ordered Mg<sub>0.25</sub>Zn<sub>0.75</sub>O in Cm by DD-RSH-CAM with spin-orbit coupling => calculated band-gap energy 4.73 eV; vs experiment: Mg0.25Zn0.75O (alloy, P63mc): band gap 3.83 eV (film, optical absorption)